With DFT-PBEsol, we obtain for the V$_{Ga}$ (q = 0) defect in Sr-Pt-Ga compound SrPt$_{3}$Ga$_{2}$ (space group P6/mmm, #191) (36-atom host supercell) a D(E) averaged from about 0.4 eV below to about 0.4 eV above E$_{F}$ of 0.336 states/eV per atom.
Calculations on the (11-20) surface of Zr2TaSiC4 (space group P3m1) (8.5 Å film) with DFT-HSE06 yield a theoretical band gap of 0.00 eV.
With PET-OMat-S (machine-learned potential), we obtain for the Co-Ni compound CoNi$_{2}$ (space group I4$_{1}$/amd, #141) a frequency of the lowest Γ-point optical mode (negative values denote imaginary frequencies) of 110.8 1/cm.
With DFT-PBEsol, we obtain for the (110) surface of Au5In (space group P2/m) (5.7 Å film) (remark: doubtful: the cells may differ in a second way, such as a distortion that only some of them made, so their differences needn't come from the stated change) an E$_{vac}$ − E$_{F}$ of 4.96 eV.
Calculations on LiP (space group P21/c) with DFT-PBEsol yield a mean atomic volume of 15.2 Å³/atom. Experimentally, it has a volume of 15.58 Å³/atom (diffraction).
With DFT-HSE06, we obtain for BaScCuTe3 (space group P21/m) a min. internuclear distance of 2.673 Å.
Calculations on the V$_{Ta}$ (q = 0) defect in Ta-Pt-Al compound Ta$_{2}$Pt$_{9}$Al (space group P4/mmm, #123) (pure-element reservoirs, 24-atom supercell) with PET-OMAD-S (machine-learned potential) yield an E$_{f}$ of 2.18 eV.
With DFT (LDA), we obtain for the (110) surface of YMoN$_{3}$ (yttrium molybdenum nitride) (space group P2$_{1}$/m, #11) (8.9-Å-thick slab) a theoretical lowest direct bandgap of 1.400 eV.
Calculations on the (10-10) surface of Pd2NiTe6 (space group P-31m) (17.9 Å film) with DFT-HSE06 yield a theoretical band gap of 0.00 eV.
Calculations on S1 Sc3 Se2 (space group Immm, #71) with MS-B86bl yield a D(E) averaged from about 0.2 eV below to about 0.2 eV above E$_{F}$ of 0.507 states/eV per atom.
With r²SCAN+SOC, we obtain for the (110) surface of La-Pt compound LaPt (space group Fm$\bar{3}$m, #225) (8.4-Å-thick slab) a D(E) averaged from about 0.2 eV below to about 0.2 eV above E$_{F}$ of 0.619 states/eV per atom.
Calculations on the v$_{Mn}$ (q = 0) defect in Al1 Fe1 Mn1 Mo1 V1 (space group R3m, #160) (35-atom host supercell) with SCAN+rVV10 yield a D(E) averaged from about 0.4 eV below to about 0.4 eV above E$_{F}$ of 0.627 states/eV per atom.